Calculated properties

When NbRuBa2O6 (space group P4/mmm, no. 123) (at a pressure of 1.5 GPa) is calculated with DFT (PBEsol), the V/N is 12.9 Å3/atom. We ran rev-vdW-DF2 on Sn5MgO6 (space group P4mm, no. 99) and found that its V/N is 17.9 Å3/atom. When orthorhombic perovskite barium titanate (-1.2% isotropic strain within the (001) plane) is calculated with PET-MAD-S 1.6 (machine-learned potential), the V/N is 12.8 Å3/atom. In the lab, unstrained BaTiO3 (Amm2) shows a volume of 12.87 Å³/atom (diffraction). When PbTiCSn (space group P3m1, no. 156) (at a pressure of 8 GPa) is calculated with rev-vdW-DF2, the V/N is 19.5 Å3/atom. When Hg2Cd2STe3 (space group Pm, no. 6) is calculated with PW91, the V/N is 33.8 Å3/atom. When Al2WMoN4 (space group P3m1, no. 156) is calculated with DFT (PBEsol), the V/N is 11.0 Å3/atom. When Ba2Zr2Ti3O12 (space group R-3) (+1.5% uniaxial strain along [11-20]) is calculated with DFT (PBEsol), the V/N is 12.6 Å3/atom. When AlB2N2P (space group Imm2) (-3.6% biaxial strain in the (001) plane) is calculated with SevenNet-l3i5 (machine-learned potential) (remark: doubtful: it relaxed to a cell whose proportions differ from the given one's by over 8%), the V/N is 13.0 Å3/atom. We ran DFT (PBEsol) on NbTi3Si3Ge (space group Pm) and found that its V/N is 14.8 Å3/atom. We ran DFT (LDA) on WZrN (space group Cm, no. 8) and found that its V/N is 13.3 Å3/atom. We ran DFT (LDA) on Sn4C3Ge (space group P3m1, no. 156) (+0.75% isotropic strain within the (11-20) plane) and found that its V/N is 17.9 Å3/atom. When AlGaP2 (space group P3m1, no. 156) (under uniaxial strain of -2% in the [11-20] direction) is calculated with GFN1-xTB (tight binding), the V/N is 21.7 Å3/atom. When W2Ta3 (space group Fmmm) is calculated with PET-OMAD-S (machine-learned potential), the V/N is 16.8 Å3/atom. We ran SevenNet-l3i5 (machine-learned potential) on WSnO5 (space group Pmm2, no. 25) (at a pressure of 8 GPa) and found that its V/N is 13.9 Å3/atom. We ran DFT (PBEsol) on bismuth (space group Fm-3m, no. 225) and found that its V/N is 30.2 Å3/atom. In experiments on Bi (R-3m), the volume is 35.38 Å³/atom (diffraction). When Ga2InN3 (space group P3m1, no. 156) is calculated with DFT (PBE), the V/N is 13.4 Å3/atom. We ran DFT (PBE) on Cd2SSe (space group Cm, no. 8) (-0.5% isotropic strain within the (100) plane) and found that its V/N is 27.6 Å3/atom. When GeSi8C (space group Imm2, no. 44) is calculated with PET-OMAD-S (machine-learned potential), the V/N is 18.0 Å3/atom. We ran GFN1-xTB (tight binding) on fluorite-type cobalt disilicide (space group Fm-3m, no. 225) (+1% isotropic strain within the (001) plane) and found that its V/N is 13.8 Å3/atom. In experiments on unstrained CoSi2 (Fm-3m), the volume is 12.87 Å³/atom (diffraction). We ran DFT (PBE) on Ni2PdRuGe4 (space group Pm, no. 6) (+2.25% isotropic strain within the (100) plane) and found that its V/N is 15.1 Å3/atom. We ran DFT (PBEsol) on B2AlSb3 (space group P3m1, no. 156) and found that its V/N is 21.1 Å3/atom. We ran DFT (LDA) on ZnHg2Te3 (space group Imm2, no. 44) (under uniaxial strain of +1% in the [010] direction) and found that its V/N is 31.7 Å3/atom. We ran DFT (PBE) on beta-gallium(III) selenide (space group Cc, no. 9) and found that its V/N is 26.2 Å3/atom. As measured, Ga2Se3 (Cc) has a volume of 24.56 Å³/atom (diffraction). When ScMnCo (space group Amm2) (+2% biaxial strain in the (100) plane) is calculated with DFT (PBE) (remark: doubtful), the V/N is 14.2 Å3/atom.